Computed values

* amorphous indium zinc oxide (1:5 In:Zn) with one O replaced by N, O site originally coordinated by two Zn at 1.98 and 2.01 Å and two In at 2.16 and 2.23 Å: HSE06 (relaxed in HSE06) (remark: a learned potential made the glass; not checked against measurements, and a related check on crystals missed; one site in one model) effective Hubbard correlation energy U of the defect -0.08 eV
* one Cu adatom on H/Ge(100)-(2×1) with H–Ge–Ge–H dimers: transition-state theory on r2SCAN+rVV10 (remark: this method missed its lab check on barriers; the adatom is metastable, as it's lower once it enters or rearranges the surface; the prefactor is assumed, and may be tenfold off) k_hop per path along the easiest direction (T = 25 °C) 9.5e+09 s⁻¹, k_hop per path along the easiest direction (T = 100 °C) 2.7e+10 s⁻¹
* gas-phase reaction Hf(MeCp)2Me(OMe) + H2O → Hf(MeCp)2Me(OH) + MeOH: PBE0-D3(BJ) (remark: not checked against measurements; the barrier from the reactants' complex may be much higher) ΔH^‡ at 298 K for one step, referenced to isolated reactants 20.0 kJ/mol, ΔS‡ (298 K, 1 bar), one step, relative to separated reactants -173 J/(mol K)
* gaseous HfCl(NH2)2⁺, cation of: diamidochlorohafnium: ωB97M-V//ωB97X-D3(BJ) multiplicity of the most stable spin state 1
* originally pristine α-quartz SiO₂(0001) siloxane surface that has adsorbed 4.9 HBr per square nanometer, periodic surface cell, 1.44 nm² in area: r2SCAN+rVV10 (remark: a rebuilt layer, which a real surface needn't reach) modification-induced vacuum level shift, measured against the potential deep inside the slab -0.72 eV
* indium(III) antimonide (InSb) (F4̄3m), Ge_Sb at the ISF on the (111) plane, q = -1, with respect to the same defect in the bulk on the polar fault's low-energy side: r2SCAN (VASP) (remark: not checked against measurements; uncertain by about 0.005 eV from the potential step across the fault) site energy E_site in hexagonal (ABA) stacking at a distance of 0.5 Å from the central plane of the fault in the anion-face direction 0.040 eV, E_seg (hexagonal stacking, 3.3 Å from the fault midplane toward the cation face) 0.025 eV, site energy at 4.3 Å from the fault center toward the anion face (cubic stacking) 0.012 eV, E_site at d = 7.1 Å from the fault center (cation-face side, cubic layer) 0.004 eV
* copper dialuminide (CuAl₂) (I4/mcm), θ phase structure: RPBE mean atomic volume 15 Å³ per atom; vs experiment: volume 14.96 Å³/atom (diffraction)
* wurtzite AlN with La on 16.7% of the cation sites, (0001) film at +1% biaxial strain, one quasi-random Al40La8N48 cell, single domain: r2SCAN+rVV10 (remark: not checked against measurements) e33 1.33 C/m2, e31 -0.53 C/m2, e15 -0.50 C/m2, effective thin-film piezoelectric coefficient e31,f -0.99 C/m2
* Ag (Fm-3m), Pt on Ag's site: PBEsol + defect scattering theory (remark: spin-orbit coupling would change it) specific residual resistivity (dilute limit) 1.09 μΩ cm per at.%
* IGZO (InGaZnO₄) (P2/m), In vacancy defect (Vac_{In}), Ga/Zn row ordering, q = -2, S = 1/2, In site with 6 O neighbors at 2.19 Å on average, near-Cs symmetry: r2SCAN on HSE06 geometries total spin population on the Ga atoms 0.00 electrons, total spin population on the In atoms -0.01 electrons, total spin population on the O atoms 0.99 electrons, total spin population on the Zn atoms 0.03 electrons
* BaAl2Ge2 (I4/mmm), r2SCAN structure: PBEsol + Boltzmann transport with a constant relaxation time (remark: the same calculation in r2SCAN missed its lab check on Hall coefficients for a constant mean free path) ordinary Hall coefficient for B ∥ a and ωcτ ≪ 1 at 295 K (RH < 0 for electrons) -2.90 ×10⁻¹⁰ m³/C, ordinary weak-field Hall coefficient at 295 K with the field along the c axis (negative for electron-like carriers) 2.71 ×10⁻¹⁰ m³/C, direction-averaged ordinary low-field Hall coefficient RH at 295 K (negative for electrons) -1.03 ×10⁻¹⁰ m³/C
* HfO₂ in the polar orthorhombic Pca2_1 structure with La replacing 6.25% and Al replacing 6.25% of the cations, charge-balanced by vacancies on 3.12% of the O sites, unstressed, a single quasi-random Hf₂₈La₂Al₂O₆₂ supercell, uniform P reversal in which polar and spacer layers trade places: r2SCAN+rVV10 (remark: not checked against measurements; the polar phase is strongly distorted; includes an atom's hop to another site) ferroelectric switching energy barrier 25.1 meV per formula unit, energy of the switched state relative to the initial state, with the dopant sites unchanged 4.2 meV per formula unit, half the switched polarization along c 42.4 μC/cm2
* wurtzite Al0.75Sc0.25N with Ca on 4.17% of the cation sites and Si on 4.17% of the cation sites, stress-free, one quasi-random Al32Sc12Si2Ca2N48 cell: r2SCAN+rVV10 Q_Bader(Al), mean 2.49 e, Q_Bader(Si), mean 3.14 e, Q_Bader(Sc), mean 1.88 e, Q_Bader(Ca), mean 1.43 e, Q_Bader(N), mean -2.32 e
* a-InGaZnO (In:Ga:Zn = 1:1:2) with one O atom replaced by F, O site, defect-free cell: d(O–In) = 2.04, 2.17 Å, d(O–Zn) = 2.07, 2.10 Å: HISS (remark: a learned potential made the glass; not checked against measurements; one site in one model) incorporation energy of ½F₂ into the O vacancy (initial charge 0, final charge +1, Fermi energy at the CBM, negative if exothermic) -3.69 eV, incorporation energy of ½F₂ into the O vacancy (initial charge +2, final charge +1, Fermi energy at the CBM, negative if exothermic) -5.75 eV
* gas-phase dissociative ionization e⁻ + Zn(allyl)Cl → Zn(allyl) + Cl⁺ + 2 e⁻: PBE0-D3(BJ)//ωB97X-D3(BJ) (remark: not checked against measurements) thermochemical threshold at 0 K 17.44 eV
* pristine (001) facet of C54-type TiSi₂, surface Si atom (bonded to 3 Si and 4 Ti, and to C of the adsorbate; 0.1 Å above the adsorbate-free surface's top heavy atom; one of 2 alike) beside intact adsorbed C2H4, 0.64 nm⁻² coverage: r2SCAN on r2SCAN+rVV10 geometries (remark: the thin slab distorts; the surface is metastable, as it has a lower form) Q_Bader of Si (ground state) 0.16 e, Bader charge on core-ionised Si, counting the hole's positive charge -0.56 e
* splitting of surface-bound MoF₆ into surface-bound MoF₅ and one fluorine adatom on the (001) face of beta-Mo₂N terminated by molybdenum and nitrogen: RPBE//rev-vdW-DF2 (remark: the barrier may be too low, as DFT didn't follow the whole path) intrinsic activation energy of the surface step, from the adsorbed reactant 0.43 eV, ETS − E(gas-phase reactant) -2.15 eV
* bixbyite In2O3 (Ia-3), Mg on In's site next to a vacancy of In, charge -1, spin 1/2, on the In site with 6 O at a mean 2.18 Å and the In site with 6 O at a mean 2.19 Å, about C1 symmetry, nucleus: In with 6 O at 2.11 to 2.47 Å, 2.47 Å from the atom with the most spin: DD-PBE0 on HSE06 geometries e²Qq/h of ¹¹⁵In 289 MHz, local spin population from Voronoi analysis -0.002 electrons
* cobalt (Co) (P6₃/mmc), decohesion at a (0001) layer of indium atoms substituting for cobalt, Γ_In = 4.78 nm⁻² (1 per 4 primitive 2D cells), cell charge q = 0, cleaved between atomic planes spaced by 1.98 Å: r2SCAN on rescaled PBEsol geometries (remark: the same calculation in PBEsol missed its lab check) change in relaxed work of separation per In atom (bulk-to-surface segregation energy, negative if embrittling) -2.37 eV, relative shift of the relaxed separation work from the pure-crystal value -41.1 %
* α-gallium(III) nitride, Ti at an interstitial site (Tiᵢ), charge +3, spin 1/2, about Cs symmetry, nucleus: Ga with 4 N at 1.91 to 2.01 Å, 2.81 Å from the atom with the most spin: HSE06 (remark: the isotropic part lacks core polarization) ⁶⁹Ga A-tensor eigenvalue of least magnitude 33.5 MHz, middle principal value of A(⁶⁹Ga) by magnitude 33.9 MHz, largest-magnitude principal value of the ⁶⁹Ga hyperfine tensor 37.4 MHz
* the gas-phase reaction GeF4(NCMe) → GeF4 + MeCN, NCMe: acetonitrile: PBE0-D3(BJ) (remark: not checked against measurements) bond dissociation enthalpy, ΔH_298 27.2 kJ/mol, entropy change of the reaction at 298 K and 1 bar 126 J/(mol K)
* N₂ on the mixed hafnium/nitrogen-terminated HfN (100) surface: RPBE//rev-vdW-DF2 (remark: the same calculation in rev-vdW-DF2 missed its lab check on binding energies; the program warned about an electronic state) ΔG of adsorption at 200 °C and a pressure of 10 Pa, harmonic adsorbate model 0.71 eV, ΔG of adsorption at 300 °C and a pressure of 10 Pa, harmonic adsorbate model 0.92 eV, ΔG of adsorption at 400 °C and a pressure of 10 Pa, harmonic adsorbate model 1.13 eV
* a shorted capacitor of polar (Pca21) Hf0.5Zr0.5O2 (111) between Ru(0001) electrodes, 6 cation planes thick, ordered alloy, hcp Ru strained to fit the film, abrupt single-domain model, polarization counted from cubic fluorite, with Al in place of all the outermost cations and 1/2 O removed for each outermost cation at its top interface, polarized toward the top interface: RPBE on r2SCAN+rVV10 geometries (remark: not checked against measurements) out-of-plane electric field Ez inside the film (negative if antiparallel to P) 0.2 MV/cm
* NH₂/NH-terminated amorphous Si₃N₄ (4.3 NH₂/nm², 4.3 NH/nm²), reaction [CH3O3S]* + HfCp(NMe2)3 → NMe2* + [CH3O3S]Hf(C5H5)(NMe2)2 (HfCp(NMe2)3 = (cyclopentadienyl)tris(dimethylamido)hafnium) at a full inhibitor layer of methanesulfonic acid (bound by MeSO3H + NH2* → CH3SO3* + NH3; 3.4 per nm²), less one molecule per cell,, at a gas pressure of 10 Pa, in a 1.16 nm² simulation cell: transition-state theory on r2SCAN+rVV10 (remark: not checked against measurements; a higher saddle may lie on the way; an unconfirmed saddle; its edge-sharing tetrahedra may be unusually reactive; one patch of a glass that a learned potential made; the slab has a lower form; with estimated vibrations) log10(A / s⁻¹) for the reaction from the adsorbed state at 250 °C 11.0, log10 of the forward rate constant from the adsorbed state (s⁻¹) at 250 °C -19.5